## cubic cesium lead bromide
WC results
calculated bandgap energy: 1.41 eV

## ScPb2NbO6 (Amm2), -2% biaxial strain in the (100) plane
PET-OMAD-S (machine-learned potential) results
volume per atom: 13.4 A^3/atom

## Al4N3Cl3, 2D slab
LDA results
average distance from each atom to its closest neighbor: 1.906 angstrom
thickness t measured between outermost atomic centres: 5.484 angstrom
a-axis length: 3.166 angstrom
lattice parameter b: 15.57 angstrom
first-shell ⟨d⟩ at the Al site: 1.868 angstrom

## InGa2P3 (Cm), +2.25% uniaxial strain along [100], other dimensions held
HSE06@PBE results
calculated bandgap energy: 1.80 eV

## lithium metaarsenate (R3m)
PBE+D3(BJ) results
wavenumber of the lowest-lying optical phonon at the Brillouin zone centre (negative if imaginary): -87.05 cm⁻¹

## HfZrGe2O8 (I-4), -1.5% biaxial strain in the (001) plane
PBEsol results
remark: doubtful
directionally averaged hole effective mass (harmonic mean): 1.407 m_0

## PbSi4CGe4 (Imm2)
RPBE results
remark: doubtful
electronic density of states near the Fermi level (within about 0.2 eV): 0.140 states/eV per atom

## Y3Sc2InN6 (P2/m)
PBE results
remark: without LO-TO splitting
maximum zone-center phonon frequency (no LO-TO splitting): 610 cm⁻¹

## α-cristobalite silica
PBE results
volume per atom: 13.8 A^3/atom
lab value: volume = 14.40 Å³/atom (338 K, diffraction)

## RbFeF3 (Pm-3m)
optB86b-vdW results
remark: not the ground state
calculated bandgap energy: 0.00 eV

## Pb2HfSnO6 (Pmm2), +1.2% biaxial strain in the (001) plane
CHGNet 0.3.0 (machine-learned potential) results
E_strain: 2.336 meV/atom
average in-plane normal stress (+ tensile, − compressive): 2.179 GPa

## ordered Si0.125Ge0.875 (Pmm2), -0.5% biaxial strain in the (001) plane
GFN1-xTB (tight binding) results
calculated bandgap energy: 0.00 eV